First-principles data

Experimentally, Cu2MnSe4Sn (I-42m) has a = 5.764 Å (tetragonal) and a density of 5.43 g/cm³ (tetragonal, X-ray density). We ran DFT-PBEsol on stannite Cu2MnSe4Sn (space group I-42m, tetragonal) and found that its lattice constant a is 5.698 Å, its lattice constant c is 11.29 Å, its density is 5.587 g/cm³, its mean distance to the nearest neighbour is 2.426 Å, its shortest distance from Sn to its first shell of neighbours is 2.607 Å and its longest distance from Sn to its first shell of neighbours is 2.607 Å.
When Ba2Cl2N2Si (space group C2/m, monoclinic) is calculated with r2SCAN+rVV10, the volume is 25.8 Å³/atom.
We ran DFT-PBE on CoCu (space group P-6m2, hexagonal) (+2.25% biaxial strain in the (10-10) plane, other dimensions held) and found that its density of states within about 0.2 eV of the Fermi level is 0.872 states/eV per atom, its mean Fermi velocity is 3.566 10⁵ m/s, its spin polarisation near the Fermi level is -62.97 % and its largest spin moment on one atom is 1.748 μB.
When Na3O8Ta (space group I-42m, tetragonal) is calculated with MACE-MPA-0 (machine-learned potential) (remark: doubtful: it relaxed to a cell whose proportions differ from the given one's by over 8%), the energy of formation is -1.54 eV/atom.
We ran GLLB-SC on Ge3O8Zr (space group C222, orthorhombic) (-3% biaxial strain in the (100) plane, other dimensions held) and found that its theoretical band gap is 5.29 eV.
In the lab, GaLaO3 (Pnma) shows a volume of 11.78 Å³/atom (diffraction). We ran DFT-PBEsol on GaLaO3 (space group I4/mcm, tetragonal) and found that its volume is 11.6 Å³/atom.
Measurements on LaFeO3 (Pnma) find an ordered moment of 4.6 μB (for Fe). When LaFeO3 (space group Pm-3m) is calculated with DFT (LDA), the density of states within about 0.2 eV of the Fermi level is 0.431 states/eV per atom, the spin polarisation near the Fermi level is -54.58 % and the largest spin moment on one atom is 2.743 μB.
When Co3Ni2Si10 (space group C2/m, monoclinic) (+0.75% shear strain between [010] and [001]) is calculated with PET-OMat-S (machine-learned potential), the energy relative to the unstrained cell is 0.107 meV/atom and the shear stress is 0.366 GPa.
When Al2CoNi (space group Cmmm, orthorhombic) (+1% biaxial strain in the (001) plane) is calculated with DFT-PBE, the density of states within about 0.2 eV of the Fermi level is 0.624 states/eV per atom, the energy relative to the unstrained cell is 1.399 meV/atom and the mean in-plane stress, positive in tension is 2.128 GPa.
When MoWSe2Te2 (space group P-6m2) is calculated with DFT (LDA), the hole mass (harmonic mean over directions) is 0.634 m_e.
When tetragonal PtS (-1% biaxial strain in the (001) plane) is calculated with GFN1-xTB (tight binding) (remark: doubtful: it relaxed to a cell whose proportions differ from the given one's by over 8%), the energy relative to the unstrained cell is 1.001 meV/atom and the mean in-plane stress, positive in tension is -0.829 GPa.
When CoGe (space group Pm-3m, cubic) is calculated with SevenNet-0 (machine-learned potential) (remark: without LO-TO splitting), the top optical phonon is 132 cm-1.
We ran DFT-PBE on Si8W3Zr (space group Amm2, orthorhombic) (on the lattice of ZrTi3Si8) and found that its density of states within about 0.4 eV of the Fermi level is 0.478 states/eV per atom.
When CdIn2SnO6 (space group P-6m2) is calculated with DFT (LDA), the energy of formation is -1.56 eV/atom.
We ran DFT-PBE on a sheet of Bi3SbTe6 (+2.4% uniaxial strain along a shortest lattice vector, other dimensions held) and found that its ionization energy is 5.34 eV.
When NbSi8TiZr2 (space group Pmm2, orthorhombic) is calculated with DFT-r2SCAN, the volume is 15.6 Å³/atom.
When scheelite LuO4V is calculated with DFT-PBEsol, the hole mass (harmonic mean over directions) is 1.999 m_e.
We ran DFT (LDA) on SbSc5Se2Te7 (space group P3m1, trigonal) and found that its volume is 27.0 Å³/atom.
When TiTaCo3Al3 (space group Pmm2) is calculated with revPBE (remark: doubtful: it includes the strain energy of another functional's geometry), the energy of formation is -0.18 eV/atom.
We ran MACE-MPA-0 (machine-learned potential) on AgAu4La2Sn (space group R-3m, rhombohedral) and found that its lowest optical phonon at the zone centre (negative if imaginary) is 25.95 cm⁻¹.
We ran DFT-PBE on Ag2CuSn (space group Pmm2) and found that its energy of formation is 0.06 eV/atom.
When MoReTe4 (space group P-6m2, hexagonal) (at 1 GPa) is calculated with rev-vdW-DF2, the change in volume is -2.634 %.
We ran PBE+D3(BJ) on InGa3P4 (space group R3m) and found that its hole mass (harmonic mean over directions) is 0.217 m_e.
We ran DFT (LDA) on a 2D slab of GeSe and found that its electron affinity is 4.51 eV.
When a 2D slab of MoSe2 (-1% biaxial strain in its plane) is calculated with RPBE, the lowest optical phonon at the zone centre (negative if imaginary) is 153.5 cm⁻¹.
When ordered Ta0.5Nb0.5C (space group C2/m, monoclinic) (+0.8% uniaxial strain along [001]) is calculated with DFT-r2SCAN, the lattice constant a is 10.47 Å, the lattice constant b is 3.158 Å, the lattice constant c is 5.529 Å, the density is 11.00 g/cm³, the mean distance to the nearest neighbour is 2.231 Å and the shortest distance from Ta to its first shell of neighbours is 2.222 Å.
We ran DFT-PBEsol on BiNaSe2 (space group R-3m, rhombohedral) and found that its energy of formation is -0.72 eV/atom.
We ran PET-OMAD-S (machine-learned potential) on BiLi6P (space group P-6m2, hexagonal) and found that its volume is 17.4 Å³/atom.
Experiment gives unstrained O2Zr (tetragonal, P42/nmc) a band gap of 5.8 eV. We ran GW (G₀W₀@PBE) on tetragonal O2Zr (+3.6% uniaxial strain along [110]) and found that its theoretical band gap is 5.13 eV.
We ran rSCAN on AlAs4GaIn2 (space group P-42m, tetragonal) (-0.8% uniaxial strain along [001]) and found that its mean electron mass is 0.05 m_e.
We ran DFT-PBEsol on ordered W0.8Mo0.2C (space group Cm, monoclinic) and found that its volume is 10.3 Å³/atom.
When MoS2TaTe2 (space group P3m1, trigonal) is calculated with DFT-r2SCAN (remark: doubtful: it includes the strain energy of another functional's geometry), the energy of formation is -0.64 eV/atom.